Within LDA, K5CuSb2 (space group R-3m) (+1.2% biaxial strain in the (0001) plane) (remark: doubtful) is found to have a reciprocal of the direction-averaged inverse hole effective mass of 1.008 m_e.
Within HSE06, perite (PbBiO₂Cl) (+4.5% [010]/[001] shear strain) is found to have a calculated lowest direct bandgap of 3.107 eV. Experimentally, PbBiO2Cl (Cmcm) has an optical gap of 2.45 eV (at an unstated temperature, by diffuse reflectance, on a powder).
CaPbTe₂ (space group P4/mmm) was studied in revPBE, where its formation energy from the elements equals -1.0 eV atom⁻¹.
ordered Sn₀.₂Si₀.₈C (space group Imm2) (-1% equibiaxial strain in (001)) was studied in PBEsol, where its conduction-band effective mass equals 0.29 m_e.
Within LDA, L10 NiFe (remark: doubtful: it includes the strain energy of another functional's geometry) is found to have a formation energy from the elements of 0.0 eV atom⁻¹.
Within PBEsol, Y₂ScAlO₆ (space group R3̄) (remark: without LO-TO splitting) is found to have a maximum zone-center phonon frequency (no LO-TO splitting) of 714 1/cm.
ordered Si₂.₅Ge₀.₅P₄ (space group Pm) was studied in LAK (remark: doubtful: it includes the strain energy of another functional's geometry), where its formation energy from the elements equals 0.0 eV atom⁻¹.
Bi2S3 (space group R-3m) (-2% uniaxial strain along [11-20]) was studied in CHGNet 0.3.0+D3(BJ) (machine-learned potential), where its V/N equals 25 Å³/atom. Experimentally, unstrained Bi2S3 (Pnma) has a volume of 25.36 Å³/atom (diffraction).